Simulation summary

SnInPt in Pmmn, #59
functional: r2SCAN
density of states N(E) averaged over approximately EF ± 0.4 eV: 0.313 states/eV per atom

AuPd9In2 in Cmmm, at 6 GPa
functional: r2SCAN
remark: doubtful
density of states N(E) averaged over approximately EF ± 0.4 eV: 0.717 states/eV per atom

Co2Mg in P63/mmc, #194, ferromagnetic
functional: WC
density of states N(E) averaged over approximately EF ± 0.4 eV: 1.176 states/eV per atom
electron spin polarization in an energy window around EF: -39.20 %
maximum local spin moment: 1.126 Bohr magnetons

VTaO4 in Cmmm, #65, ferromagnetic
functional: revPBE
density of states N(E) averaged over approximately EF ± 0.4 eV: 0.473 states/eV per atom
electron spin polarization in an energy window around EF: 93.84 %
maximum local spin moment: 1.647 Bohr magnetons

ZrCo6Si2Ge4 in P-6m2
functional: r2SCAN
density of states N(E) averaged over approximately EF ± 0.4 eV: 0.537 states/eV per atom

Al8Co2MgCa in Cmmm, #65, +1% equibiaxial strain in (001)
functional: r2SCAN
density of states N(E) averaged over approximately EF ± 0.4 eV: 0.256 states/eV per atom

ReMo3S8 in P-6m2, #187
functional: WC
density of states N(E) averaged over approximately EF ± 0.4 eV: 0.249 states/eV per atom

Al5Co in R-3c, #167
functional: BLYP
density of states N(E) averaged over approximately EF ± 0.4 eV: 0.561 states/eV per atom

Pb3Si3CGe5 in P3m1, #156, lattice fixed to that of Sn3Si3CGe5
functional: optB88-vdW
density of states N(E) averaged over approximately EF ± 0.4 eV: 0.162 states/eV per atom

V2Nb3Ta3N8 in P3m1, #156, biaxially strained by -2.4% in the (0001) plane, cell otherwise fixed
functional: PBEsol
density of states N(E) averaged over approximately EF ± 0.4 eV: 0.116 states/eV per atom
E_strain: 32.94 meV per atom
half-trace of the in-plane stress tensor (compression negative): -22.52 GPa

FeI2 (iron(II) iodide) in P-3m1, #164
functional: LDA (VWN)
density of states N(E) averaged over approximately EF ± 0.4 eV: 1.193 states/eV per atom
maximum local spin moment: 3.343 Bohr magnetons
expt.: ordered moment 3.7 μB (for Fe)

WNb3O8 in Cmmm, #65, under an applied pressure of 3 GPa
functional: PBEsol
density of states N(E) averaged over approximately EF ± 0.4 eV: 0.455 states/eV per atom

MgMn6Sn6 in P6/mmm, spins alternating (10-11) planes
functional: PBE
density of states N(E) averaged over approximately EF ± 0.4 eV: 0.741 states/eV per atom
maximum local spin moment: 2.642 Bohr magnetons
expt.: MgMn6Sn6 (P6/mmm): ordered moment 2.29 μB (single crystal, for Mn, 5 K, single-crystal neutron diffraction)

Nb3CoS6 in P6322, #182, +3% equibiaxial strain in (0001)
functional: GFN1-xTB (tight binding)
density of states N(E) averaged over approximately EF ± 0.4 eV: 0.920 states/eV per atom
E_strain: 11.77 meV per atom
half-trace of the in-plane stress tensor (compression negative): 3.612 GPa

Na2PF in P3, #143, +1.5% [0001] uniaxial strain, lateral dimensions fixed
functional: AM05
density of states N(E) averaged over approximately EF ± 0.4 eV: 0.392 states/eV per atom

IrW2NbO8 in Cmmm, #65
functional: r2SCAN
remark: doubtful
density of states N(E) averaged over approximately EF ± 0.4 eV: 0.472 states/eV per atom